When AgAu (space group Pm-3m) is calculated with SCAN+rVV10, the enthalpy of formation is -0.04 eV per atom. In the lab, Ag0.5Au0.5 (alloy, Fm-3m) shows a formation enthalpy of -0.95 kcal/mol (solid solution).

When TaCo2 (space group Fd-3m) (-4.5% uniaxial strain along [111]) is calculated with DFT-PBEsol, the unit-cell edge length a is 6.604 Å, the theoretical density is 13.82 g/cm³, the average nearest-neighbour interatomic distance is 2.410 Å, the shortest Co–neighbor distance in the first coordination shell is 2.289 Å, the maximum distance from Co to its first-shell neighbors is 2.379 Å and the ⟨ε_⊥⟩ is 1.300 %. When unstrained TaCo2 (C15, Fd-3m) is measured, a = 6.761 Å (298 K). When unstrained TaCo2 (α, MgZn2 type, P63/mmc) is measured, the density is 12.73 g/cm³ (X-ray density, X-ray diffraction).

When Ga2In2N2AsSb (space group C2) is calculated with DFT-PBEsol, the enthalpy of formation is -0.05 eV per atom.

When TiCa2GeO6 (space group I4/m) is calculated with r2SCANh, the theoretical E_gap is 4.37 eV.

We ran DFT (r2SCAN) on Al7AsSb6 (space group I-4m2) and found that its CBM effective mass is 0.25 mₑ.

When Bi2RuZr3Hf3 (space group P-62m) is calculated with DFT (r2SCAN), the V/N is 22.2 Å³ per atom.

We ran hybrid DFT (HSE06) on CuSrSF (space group P4/nmm) (-3.6% uniaxial strain along [001]) and found that its unit-cell edge length a is 4.003 Å, its lattice parameter c is 8.376 Å, its theoretical density is 5.004 g/cm³, its average nearest-neighbour interatomic distance is 2.437 Å, its shortest Cu–neighbor distance in the first coordination shell is 2.419 Å and its maximum distance from Cu to its first-shell neighbors is 2.419 Å. Measurements on unstrained CuSrSF (P4/nmm) find a = 3.956, c = 8.659 Å (diffraction).

When MgGeO3 (space group P21/m) (+3% uniaxial strain along [010]) is calculated with LMBJ, the theoretical minimum direct band gap is 5.698 eV. Experimentally, unstrained MgGeO3 (Pbca) has an optical gap of 5.68 eV (polycrystal, 295 K, diffuse reflectance).

When IrCo2Ni8 (space group C2/m) is calculated with DFT-PBEsol, the magnetic moment per atom is 0.79 μ_B/atom.

When Mo2WS2Se2Te2 (space group P3m1) (P3m1 order with 8% unlike pairs) is calculated with DFT (LDA), the theoretical E_gap is 0.00 eV.

When CuAg4Zn4 (space group I4/mmm) is calculated with DFT-PBEsol, the min. optical phonon freq. at Γ (imag. as negative) is 74.97 cm-1.

We ran HSE06+D3(BJ) on Mo2WS4Se2 (space group P3m1) and found that its theoretical E_gap is 1.07 eV.

When CaCu2SiSSe3 (space group Cm) is calculated with PET-OMat-S (machine-learned potential) (remark: without LO-TO splitting), the highest phonon wavenumber at q = 0 (without LO–TO splitting) is 470 cm-1.

We ran r2SCAN+rVV10 on SnAs4Se7 (space group P-3m1) and found that its unit-cell edge length a is 3.839 Å, its lattice parameter c is 22.16 Å, its theoretical density is 5.702 g/cm³, its average nearest-neighbour interatomic distance is 2.703 Å, its shortest As–neighbor distance in the first coordination shell is 2.625 Å and its maximum distance from As to its first-shell neighbors is 2.829 Å.

We ran MACE-MPA-0 (machine-learned potential) on V3B4 (space group Immm) (+3% uniaxial strain along [001]) and found that its E_strain is 14.25 meV per atom and its σ_uniaxial (tensile > 0) is 17.44 GPa.

When NbHf3CN3 (space group Amm2) (-1% biaxial strain in the (001) plane) is calculated with vdW-DF-cx, the mean density of states in a window of roughly ±0.2 eV centred on E_F is 0.290 states/eV per atom.

We ran DFT-PBEsol on layered LiCrO2 (space group R-3m) (-0.8% uniaxial strain along [0001]) (remark: not the ground state) and found that its min. optical phonon freq. at Γ (imag. as negative) is 237.4 cm-1.

When BiIn2Se (space group Imma) is calculated with PET-OMat-S (machine-learned potential), the transverse sound velocity v_t of the polycrystalline aggregate is 1.400 km s⁻¹ and the θ_D from elastic constants is 152.7 K.

When ordered Hf0.5Zr0.5Mo2O8 (space group C2) is calculated with SCAN, the optical transition energy (median) is 6.927 eV.

We ran HSE12s on Al3InN3Sb (space group Cm) and found that its mean density of states in a window of roughly ±0.2 eV centred on E_F is 0.118 states/eV per atom.

When AlB2-type CrB2 (+0.5% uniaxial strain along [0001]) is calculated with rVV10, the mean density of states in a window of roughly ±0.4 eV centred on E_F is 0.710 states/eV per atom, the largest atomic spin magnetic moment is 1.373 μB, the E_strain is 0.202 meV per atom and the σ_uniaxial (tensile > 0) is 1.601 GPa. As measured, unstrained CrB2 (hexagonal C32 (AlB2-type), P6/mmm) has an ordered moment of 0.5 μB (single crystal, for Cr, neutron scattering).

We ran TASK on Zn2AlSbO6 (space group R3) (on the lattice of ScZn2SbO6) and found that its theoretical minimum direct band gap is 2.810 eV.

When Au3Li2Er (space group P4/mmm) is calculated with DFT-PBEsol (remark: not the ground state), the theoretical density is 12.45 g/cm³, the average nearest-neighbour interatomic distance is 2.770 Å, the unit-cell edge length a is 3.281 Å, the lattice parameter c is 9.566 Å and the mean distance between the erbium site and the 14 closest atoms is 3.147 Å.

We ran hybrid DFT (HSE06) on Ga2Os2LaC (space group P4/mmm) and found that its V/N is 16.1 Å³ per atom.

We ran DFT-PBEsol on AlB4N5 (space group I-4) and found that its C33 is 615.7 GPa, its C44 is 328.9 GPa, its Poisson's ratio from the Hill-averaged bulk and shear moduli is 0.182, its empirically predicted hardness H_V is 40.56 GPa, its longitudinal acoustic velocity (polycrystalline average) is 14.08 km s⁻¹ and its transverse sound velocity v_t of the polycrystalline aggregate is 8.777 km s⁻¹.

We ran DFT (r2SCAN) on Y6P3As2Bi (space group C2/m) and found that its V/N is 24.8 Å³ per atom.

We ran HSE06+D3(BJ) on MoS2 (space group R-3m) and found that its mean density of states in a window of roughly ±0.2 eV centred on E_F is 0.240 states/eV per atom, its mean magnitude of the group velocity on the Fermi surface is 5.053 10⁵ m/s, its G_VRH is 62.82 GPa, its isotropic Young's modulus in the Voigt–Reuss–Hill (VRH) scheme is 143.2 GPa, its C11 is 225.7 GPa and its C12 is -1.05 GPa. Experiment gives MoS2 (phase not stated) a Young's modulus of 270 GPa (single and few-layer).

When Cu5Al6 (space group Immm) is calculated with PET-OMat-S (machine-learned potential), the enthalpy of formation is -0.16 eV per atom.

We ran r2SCAN+rVV10 on ordered Cs1.5Rb0.5Se (space group P-4m2) and found that its CBM effective mass is 0.34 mₑ.

We ran SevenNet-0 (machine-learned potential) on HfFe2Ge (space group Fm-3m) and found that its longitudinal acoustic velocity (polycrystalline average) is 4.391 km s⁻¹, its transverse sound velocity v_t of the polycrystalline aggregate is 1.540 km s⁻¹ and its θ_D from elastic constants is 218.8 K.

We ran BLYP on Bi2MgSr2 (space group Cmc21) (remark: doubtful: it includes the strain energy of another functional's geometry) and found that its enthalpy of formation is -0.87 eV per atom.

We ran hybrid DFT (HSE06) on MnFeNi4Ga2 (space group P4/mmm) (+3% uniaxial strain along [001], other dimensions held) (remark: doubtful: it relaxed to a cell whose proportions differ from the given one's by over 8%) and found that its theoretical E_gap is 0.00 eV.